Calculations on ClLiNV in P-6m2, No. 187 (with the lattice vectors of LiNbNCl) with PBEsol yield a magnetization M of 0.2 μB/atom.

With LDA, we obtain for paraelectric LiNbO3 (under 4.5 GPa pressure) (remark: doubtful) an orientationally averaged effective hole mass (harmonic average) of 1.671 m₀.

With SevenNet-0 (machine-learned potential), we obtain for Fe8MoW3 in P3m1, No. 156 ((10-10) biaxial strain, ε = +1%) an atomic volume of 12 A^3/atom.

In experiments on CdTe (P63mc), the band gap is 1.47 eV (film, UV-Vis absorption). With revTPSS, we obtain for wurtzite CdTe in P63mc a calculated direct band gap of 0.941 eV.

With PET-OMat-S (machine-learned potential), we obtain for IrRu in P-6m2, No. 187 an atomic volume of 14 A^3/atom.

With PBE, we obtain for Cu12GeSiSn2 in Fmm2, No. 42 a longest Ge bond length in the first coordination shell of 2.793 angstrom.

With HSE06, we obtain for In4PAs2Sb in Pmm2 a calculated band gap of 0.2 eV.

Calculations on CrN3Ti2 in Immm, No. 71 with PW91 yield an average DOS within approximately ±0.4 eV of the Fermi level of 0.413 states/eV per atom, a spin polarisation in the vicinity of the Fermi level of -11.03 % and a maximum local spin moment of 1.944 μB.

With PBEsol, we obtain for BaMgO7S2 in Ama2, No. 40 (remark: doubtful: it includes the strain energy of another functional's geometry) an E_form of -1.8 eV/atom.

Calculations on O4SiSn in Cmmm, No. 65 with PET-MAD-S 1.6 (machine-learned potential) yield a B_0 of 253 GPa.

Calculations on GeSn in P2/c, No. 13 with PET-OMAD-S (machine-learned potential) yield an E_form of 0.1 eV/atom.

In the lab, unstrained Ge (Fd-3m) shows a volume of 22.64 Å³/atom (298 K, diffraction). Calculations on hexagonal-diamond Ge ((0001) biaxial strain, ε = +0.75%) with GFN1-xTB (tight binding) yield an atomic volume of 25 A^3/atom.